Simulation summary

When cubic zinc-blende ZnO with 4.17% of the cations substituted by Sr (stress-free, one quasi-random Zn46Sr2O48 cell) is calculated with r2SCAN (remark: not checked against measurements), the lattice parameter a is 4.588 Å.
Measurements on Tl (Im-3m) find a = 3.88 Å (β, bcc). We ran r2SCAN on bcc Tl (remark: the lattice has imaginary phonons at 295 K in one or more functionals) and found that its lattice parameter a is 3.917 Å.
When polar o-ZrO2 with 6.25% of the cations replaced by Al and 1.56% of the O sites left vacant as compensation ((001) film at -1% biaxial strain, one quasi-random Zr30Al2O63 cell) is calculated with PBEsol (remark: not checked against measurements), the lattice parameter a is 5.188 Å, the cell parameter b is 4.983 Å and the c-axis length is 5.088 Å.
We ran HSE06 on Pca2₁ ZrO2 with 6.25% La on cation sites and 3.12% F on anion sites (stress-free, one quasi-random Zr30La2O62F2 cell) (remark: not checked against measurements) and found that its lattice parameter a is 5.311 Å, its cell parameter b is 5.100 Å and its c-axis length is 5.130 Å.
In experiments on LuOs2Si2 (I4/mmm), a = 4.12, c = 9.573 Å. When LuOs2Si2 (I4/mmm) is calculated with RPBE, the lattice parameter a is 4.1756 Å and the unit cell dimension c is 9.6386 Å.
We ran r2SCAN+rVV10 on polar orthorhombic HfO2 (space group 29) with a cation-site Ti fraction of 12.5% ((001) film at +2% biaxial strain, one quasi-random Hf28Ti4O64 cell) (remark: not checked against measurements) and found that its lattice parameter a is 5.316 Å, its cell parameter b is 5.077 Å and its c-axis length is 4.978 Å.
We ran r2SCAN+rVV10 on rocksalt MgO ((001) film at 0% biaxial strain, space group Fm-3m, pseudocubic axes a ≤ b) (remark: not checked against measurements) and found that its lattice parameter a is 4.187 Å, its unit-cell edge length b is 4.187 Å, its cell length c is 4.187 Å and its V/f.u. is 18.35 Å³.
We ran LDA on polar o-ZrO2 with 6.25% of the cations replaced by Ba and 3.12% of the O sites left vacant as compensation ((001) film at 0% biaxial strain, one quasi-random Zr30Ba2O62 cell) (remark: not checked against measurements) and found that its lattice parameter a is 5.254 Å, its cell parameter b is 5.012 Å and its c-axis length is 5.087 Å.
When Pt5TlSi (P4/mmm) is calculated with r2SCAN, the lattice parameter a is 3.970 Å and the unit cell dimension c is 7.220 Å.
When polar orthorhombic ZrO2 (space group 29) with a cation-site Si fraction of 6.25% ((111) film at -2% biaxial strain, one quasi-random Zr30Si2O64 cell) is calculated with r2SCAN (remark: not checked against measurements; the polar phase is strongly distorted), the lattice parameter a is 5.288 Å, the cell parameter b is 5.028 Å and the c-axis length is 5.054 Å.
We ran PBEsol on Hf0.5Zr0.5O2 (polar orthorhombic, Pca2_1) co-doped with Gd on 6.25% and Ge on 3.12% of cation sites, with charge-compensating vacancies on 1.56% of the O sublattice (stress-free, one quasi-random Zr15Hf14Gd2GeO63 cell) (remark: not checked against measurements) and found that its lattice parameter a is 5.248 Å, its cell parameter b is 5.057 Å and its c-axis length is 5.086 Å.
When wurtzite Zn0.67Mg0.33O with Sn on 2.08% of the cation sites and compensating vacancies on 2.08% of the cation sites (stress-free, one quasi-random Zn30Mg16SnO48 cell) is calculated with r2SCAN (remark: not checked against measurements), the lattice parameter a is 3.269 Å and the c-axis length is 5.127 Å.
When lithium- and aluminum-codoped wurtzite ZnO, with 8.33% and 8.33% of cation sites occupied, respectively (stress-free, one quasi-random Zn40Li4Al4O48 cell) is calculated with r2SCAN (remark: not checked against measurements), the lattice parameter a is 3.216 Å and the c-axis length is 5.161 Å.
When wz-GaN with a cation-site La concentration of 33.3% ((0001) film at +2% biaxial strain, one quasi-random Ga32La16N48 cell) is calculated with r2SCAN+rVV10 (remark: not checked against measurements), the lattice parameter a is 3.500 Å and the c-axis length is 5.411 Å.
When NaCl-type AlN with beryllium substituting for 4.17% of the cations and oxygen for 4.17% of the anions (stress-free, one quasi-random Al46Be2N46O2 cell) is calculated with r2SCAN (remark: not checked against measurements), the lattice parameter a is 4.032 Å.
We ran PBEsol on anatase-phase TiO2 (stress-free, space group I41/amd, the ideal anatase cell's axes a ≤ b) and found that its lattice parameter a is 3.770 Å, its unit-cell edge length b is 3.770 Å, its cell length c is 9.553 Å and its V/f.u. is 33.94 Å³.